First-principles data

Formula  Symmetry  System  Method  Remark  Result  experiment
Ga2InAsSb2  No. 44  -  HSE06  -  computed lowest direct bandgap 0.310 eV  -
LuHfSbO6  P312  -  HSE06  -  computed lowest direct bandgap 4.983 eV  -
33R-silicon carbide  -  -1.5% biaxial strain parallel to (0001)  DD-RSH-CAM  doubtful: the result may have an error that comes from the set-up or the analysis  computed lowest direct bandgap 5.493 eV  unstrained SiC (3C, F-43m): smallest direct gap 6.0 eV (298 K)
Al5P3AsSb  R3m  -  HISS  -  computed lowest direct bandgap 1.793 eV; harmonic mean of the directional hole effective masses 0.284 m0  -
BaSeI  No. 71  in the unit cell of BaTeI  evGW0@PBEsol  -  computed lowest direct bandgap 4.075 eV  -
B2NP  No. 160  +3% biaxial strain parallel to (10-10)  GW (G0W0@HSE06)  -  computed lowest direct bandgap 2.220 eV  -
silver aluminum sulfide (AgAlS2)  No. 156  -0.5% biaxial strain parallel to (10-10)  LDA  -  computed lowest direct bandgap 1.741 eV  unstrained AgAlS2 (I-42d): band gap 3.13 eV (single crystal, room-temperature gap)
Li3Ti3Ir3SnSi2  No. 44  +2.25% biaxial strain in (100), no Poisson relaxation  HSE06  -  computed lowest direct bandgap 1.825 eV; strain energy 17.69 meV per atom; average of the two in-plane principal stresses (tension taken as positive) 8.614 GPa  -
BaTiP2S8  P-3  +4.5% biaxial strain in the (0001) plane  GGA-PBEsol  -  computed lowest direct bandgap 0.921 eV  -
ScGeTe3  No. 162  -  HSE06+D3(BJ)  -  computed lowest direct bandgap 1.280 eV; harmonic mean of the directional hole effective masses 0.277 m0; isotropic shear modulus μ (Hill approximation) 22.83 GPa; Hill Young's modulus EH 55.99 GPa; elastic constant C11 87.52 GPa; elastic constant C12 19.86 GPa  -
layered hexagonal MgMoN2  -  -  HSE06  -  computed lowest direct bandgap 2.392 eV  -
GeSi2  No. 141  +0.8% biaxial strain parallel to (001)  LDA  -  computed lowest direct bandgap 0.261 eV  -
Sc5C3N  No. 186  -  GW (G0W0@HSE06)  -  computed lowest direct bandgap 0.634 eV  -
Ga2BAs3  No. 119  +3% biaxial strain parallel to (001)  GGA-PBEsol  -  computed lowest direct bandgap 0.428 eV  -
InAl4As2Sb3  No. 8  -  HSE06  -  computed lowest direct bandgap 1.563 eV  -
RbScO2  No. 194  uniaxial [1-100] strain of -1%  HSE06  -  computed lowest direct bandgap 5.533 eV; strain energy 0.940 meV per atom; uniaxial normal stress (compression negative) -2.068 GPa  -